Calculated properties

1. AlN3ScY (P3m1), (11-20) face, slab thickness = 4.8 Å: GGA-PBEsol ionization energy 3.5 eV
2. Ti2MnCo (P4/mmm): GGA-PBE formation energy from the elements -0.4 eV atom⁻¹
3. Cl8Li6V (Fm-3m), neutral Vac_Cl defect (6-fold site), 30-atom cell, chemical potentials of the pure elements: PET-OMat-S (machine-learned potential) defect formation enthalpy ΔH_f 4.7 eV
4. AlGa2O6Sc (R3), neutral V_Ga defect (site 2 of 2), 40-atom cell, chemical potentials of the pure elements: GGA-PBEsol defect formation enthalpy ΔH_f 8.7 eV
5. CoNi2Si6 (I4/mmm), (100) face, slab thickness = 7.6 Å: PET-OMat-S (machine-learned potential) surface energy per unit area 1.4 J m-2
6. rhombohedral Sb: PET-OMAD-S (machine-learned potential) mean atomic volume 30 Å3/atom; vs measured: volume 30.21 Å³/atom (299 K, diffraction)
7. MoNbS8W2 (Pmm2), neutral Nb_W defect (site 1 of 2), 24 atoms per supercell: GFN1-xTB (tight binding) density of states N(E) averaged over approximately E_F ± 0.4 eV 0.372 states/eV per atom
8. Cl6NiTi (R3), 2D form, 1 ML: LDA (remark: doubtful) electron effective mass 3.20 m₀
9. CdLiPt3Zn3 (P-4m2), neutral V_Zn defect (next to 4 Cd, 4 Pt and 4 Zn), 32 atoms per supercell: WC density of states N(E) averaged over approximately E_F ± 0.4 eV 0.333 states/eV per atom
10. CHfNZr (R3m): GGA-PBE density of states N(E) averaged over approximately E_F ± 0.2 eV 0.236 states/eV per atom, avg. Fermi velocity v_F 8.653 10⁵ m/s
11. Hf3ZrO8 (I-42m), neutral Hf vacancy (site 1 of 2), 24-atom cell: GGA-PBEsol avg. 1NN radial relaxation around the defect (+ outward, − inward) 0.277 Å, largest host-atom relaxation distance 0.368 Å
12. GeBi2Te4 (R3m), sheet, 1 layer: rVV10 cleavage energy 0.5 J m-2
13. alpha-Ta2C (P-3m1), neutral Ta vacancy, 27-atom cell, C-rich: GGA-PBE (remark: doubtful: it includes the strain energy of another functional's geometry) defect formation enthalpy ΔH_f 4.1 eV
14. CuBi2 (I4/mcm), (101) surface, 8.8 Å film: GGA-PBE (remark: doubtful: it includes the strain energy of another functional's geometry) surface energy per unit area 0.3 J m-2
15. HfNTi (Pmn21), (100) face, slab thickness = 6.3 Å: PW91 surface energy per unit area 2.5 J m-2
16. Al3CoTaTi (Amm2), (010) face, slab thickness = 3.8 Å: GGA-PBEsol density of states N(E) averaged over approximately E_F ± 0.2 eV 0.789 states/eV per atom, largest local spin magnetic moment μ_spin 0.000 μB